First-principles data

* trigonal SnMo2ReS8 [#156]: PBE+D3(BJ) volumetric mass density 5.647 g/cm3, mean nearest-neighbor separation 2.444 angstrom, unit cell dimension a 3.285 angstrom, lattice constant c 23.70 angstrom, avg. NN distance at the Sn site (6 neighbors) 2.524 angstrom
* WP2 [C2/m], at 4.5 GPa: PBE cell volume per atom 14.5 Å³/atom [expt.: WP2 (C2/m) at ambient pressure: volume 14.60 Å³/atom (diffraction)]
* tetragonal CoNi4Si10 [#87], at 5 GPa: PBEsol DOS within ~0.4 eV of E_F 0.218 states/eV per atom
* rhombohedral Cs4HgCdTe2 [#166], -2% biaxial strain in the (0001) plane: PBE strain energy 3.290 meV/atom, mean in-plane stress σ_∥ (positive = tensile) -0.538 GPa
* orthorhombic Cd4PTe2Br [#25], +2.4% uniaxial strain along [100]: PW91 electron band mass 0.07 m₀
* tetragonal RbLaAu4O8 [#82], -3.6% biaxial strain in the (001) plane: WC (remark: doubtful: the k-points may have missed a band edge, or a crossing of bands) electron band mass 1.26 m₀
* orthorhombic Sc3TaO7 [#20], +0.8% biaxial strain in the (010) plane: PBEsol electron band mass 1.49 m₀
* Sc2In [P63/mmc], -3.6% biaxial strain in the (10-10) plane, other dimensions held: PBEsol DOS within ~0.2 eV of E_F 1.329 states/eV per atom, strain energy 33.56 meV/atom, mean in-plane stress σ_∥ (positive = tensile) -7.183 GPa
* rhombohedral sodium bismuth disulfide [#166], -0.8% biaxial strain in the (0001) plane: PBE electron band mass 0.24 m₀
* CsCl-type MgSc, started as CsCl type: WC DOS within ~0.4 eV of E_F 1.108 states/eV per atom
* HfZrS2Se2 [Cm]: PBE+D3(BJ) shortest center-to-vertex distance in the Se coordination polyhedron 2.670 angstrom, longest center-to-vertex distance in the Se coordination polyhedron 2.691 angstrom
* orthorhombic TiMoCu6 [#25]: PBEsol cell volume per atom 12.5 Å³/atom
* tetragonal BaO2 [I4/mmm]: PBE lowest zone-centre optic mode frequency (negative when imaginary) 131.6 cm-1, average high-frequency dielectric constant 3.527, directionally averaged long-wavelength refractive index 1.878 [expt.: refractive index 1.85 (at 589 nm, greatest principal value)]
* HfSi [Pnma], on the lattice of TiSi: PET-OMAD-S (machine-learned potential) lowest zone-centre optic mode frequency (negative when imaginary) 133.4 cm-1
* hexagonal tantalum monophosphide [#187], at 10 GPa: PBE DOS within ~0.2 eV of E_F 0.138 states/eV per atom
* orthorhombic Ti2CrN3 [#71], -0.8% biaxial strain in the (001) plane: PBEsol DOS within ~0.2 eV of E_F 0.360 states/eV per atom, spin polarization near the Fermi level -20.46 %, maximum local spin moment 1.943 μB, strain energy 2.388 meV/atom, mean in-plane stress σ_∥ (positive = tensile) -4.844 GPa